Computed values

Task: estimate the r²SCAN+rVV10 result for ZnGaPbBi3 (Imm2, no. 44).
Answer: ρ 7.84 g/cm3, energy above the convex hull of competing phases 118 meV per atom, E_coh per atom 2.46 eV/atom and total DOS at the Fermi energy 0.13 per eV per atom

Q: What does r²SCAN give for ZrCd8Zn7Si16P32 (I-4)?
A: The largest local moment is 0.66 μB and the μ_0M is 0.02 T.

Task: estimate the r²SCAN result for Sr8Fe3N8 (C2/m, no. 12).
Answer: volume 18.8 Å³ per atom
In experiments on it, the volume is 18.96 Å³/atom (295 K, diffraction).

Task: estimate the r²SCANh result for orthorhombic perovskite calcium manganite.
Answer: calculated smallest direct gap 2.44 eV, ρ 4.68 g/cm3 and energy above the convex hull of competing phases 9 meV per atom
In experiments on it, the optical gap is 1.55 eV (at room temperature, from the onset of optical conductivity).

Task: estimate the r²SCAN+rVV10 result for Mg2CdTe3 (P3m1).
Answer: magnetization M 0.00 μB per atom

Task: estimate the G0W0@r²SCAN result for Ba4Bi2O (I4mm, no. 107) (start: r²SCAN).
Answer: minimum direct band gap E_g (G0W0 on r2SCAN) 1.40 eV and lowest direct bandgap relative to the fundamental bandgap (one-shot GW from r2SCAN) 0.00 eV

Q: What does r²SCAN give for PbIn2O5 (Pnma, no. 62) (remark: no self-trapped carrier was found)?
A: The E_ST (electron) is 0.00 eV.

Task: estimate the the study of adsorption in HSE06 (starting from r²SCAN's structures) result for the (10-14) surface of ScTaN2 (R-3m).
Answer: HSE06-calculated oxygen adsorption energy ΔE_O -1.283 eV